{"compound": "YbAlSi", "space_group": "P-6m2", "method": "DFT (r2SCAN)", "volume [Å³/atom]": 20.5}
{"compound": "MnFeO4H", "space_group": "Pc, No. 7", "method": "r2SCAN+rVV10", "volume [Å³/atom]": 8.5}
{"compound": "K2NiF4-type NiLa2O4", "method": "DFT (r2SCAN)", "volume [Å³/atom]": 13.4, "expt.": "volume 13.61 Å³/atom (diffraction)"}
{"compound": "Ca2SrBN3", "space_group": "P4/mmm, No. 123", "method": "DFT (r2SCAN)", "volume [Å³/atom]": 15.8}
{"compound": "KLiO2C2N2", "space_group": "C2/m, No. 12", "method": "DFT (r2SCAN)", "volume [Å³/atom]": 14.4}
{"compound": "Sr2Si", "space_group": "P21/c", "method": "DFT (r2SCAN)", "volume [Å³/atom]": 36.9, "expt.": "Sr2Si (Pnma): volume 33.35 Å³/atom (diffraction)"}
{"compound": "potassium nickel manganese oxide KNiMn3O8", "space_group": "R-3m, No. 166", "method": "r2SCAN+U", "volume [Å³/atom]": 14.2}
{"compound": "LaTa3 intermetallic", "space_group": "Fm-3m, No. 225", "method": "DFT (r2SCAN)", "volume [Å³/atom]": 20.6}
{"compound": "rhenium rhodium germanide Re4Rh3Ge", "space_group": "P-6m2, No. 187", "method": "DFT (r2SCAN)", "volume [Å³/atom]": 14.2}
{"compound": "sodium thallium chloride Na5Tl2Cl7", "space_group": "Cmmm, No. 65", "method": "DFT (r2SCAN)", "volume [Å³/atom]": 25.2}
{"compound": "calcium manganese fluoride Ca7Mn3F20", "space_group": "R-3m, No. 166", "method": "r2SCAN+U", "volume [Å³/atom]": 12.8}
{"compound": "cobalt beryllium germanide Co2BeGe2", "space_group": "I4/mmm, No. 139", "method": "DFT (r2SCAN)", "volume [Å³/atom]": 11.9}
{"compound": "manganese iron chloride MnFe2Cl7", "space_group": "P-1, No. 2", "method": "r2SCAN+rVV10", "volume [Å³/atom]": 21.0}
{"compound": "Ni2La9Sb3As6", "space_group": "R-3m, No. 166", "system": "no spin", "method": "DFT (r2SCAN)", "volume [Å³/atom]": 28.5}
{"compound": "T′-La2PdO4", "space_group": "I4/mmm", "method": "DFT (r2SCAN)", "volume [Å³/atom]": 14.8, "expt.": "volume 14.82 Å³/atom (diffraction)"}
{"compound": "scandium molybdenum boride Sc2MoB4", "space_group": "Imm2, No. 44", "method": "DFT (r2SCAN)", "volume [Å³/atom]": 10.8}
{"compound": "Li4Sn", "space_group": "Fm-3m", "method": "DFT (r2SCAN)", "volume [Å³/atom]": 23.8}
{"compound": "GdCo5", "space_group": "P6/mmm", "method": "DFT (PBE)", "volume [Å³/atom]": 13.9, "expt.": "volume 14.12 Å³/atom (diffraction)"}
{"compound": "lanthanum gallium aluminum oxide La2GaAlO6", "space_group": "R-3, No. 148", "method": "hybrid DFT (HSE06)", "volume [Å³/atom]": 11.3}
{"compound": "cesium silver chloride Cs2AgCl4", "space_group": "Cmce, No. 64", "method": "HSEsol", "volume [Å³/atom]": 32.4}
{"compound": "rubidium magnesium fluoride Rb3Mg2F7", "space_group": "I4/mmm, No. 139", "method": "DFT (PBE)", "volume [Å³/atom]": 15.8}
{"compound": "Gd4LiO2N3", "space_group": "C2/m, No. 12", "method": "DFT (r2SCAN)", "volume [Å³/atom]": 14.8}
{"compound": "RbIF6", "space_group": "R-3", "method": "DFT (PBE)", "volume [Å³/atom]": 19.4}
{"compound": "cobalt vanadium sulfide CoV2S4", "space_group": "Fd-3m, No. 227", "method": "DFT (r2SCAN)", "volume [Å³/atom]": 17.5}
{"compound": "calcium chromium oxide Ca2Cr5O10", "space_group": "P-1, No. 2", "method": "r2SCAN+U", "volume [Å³/atom]": 11.9}
{"compound": "Pb3P2O8", "space_group": "C2/m, No. 12", "method": "r2SCAN+rVV10", "volume [Å³/atom]": 14.9, "expt.": "Pb3P2O8 (C2/c): volume 15.05 Å³/atom (diffraction)"}
{"compound": "TlZnCl4", "space_group": "P-3", "method": "DFT (r2SCAN)", "volume [Å³/atom]": 26.5}
{"compound": "zinc-blende BePo", "space_group": "F-43m, No. 216", "method": "r2SCAN+rVV10", "volume [Å³/atom]": 25.0}
{"compound": "MgS2O7", "space_group": "P2_1/c, No. 14", "method": "DFT (r2SCAN)", "volume [Å³/atom]": 12.9}
{"compound": "Hf2MnIr", "space_group": "Cmcm", "method": "DFT (r2SCAN)", "volume [Å³/atom]": 16.5}
{"compound": "iron fluoride Fe4F13", "space_group": "C2/m, No. 12", "method": "r2SCAN+U", "volume [Å³/atom]": 12.8}
{"compound": "Co9Cl", "space_group": "I4/mmm", "method": "DFT (PBE)", "volume [Å³/atom]": 13.1}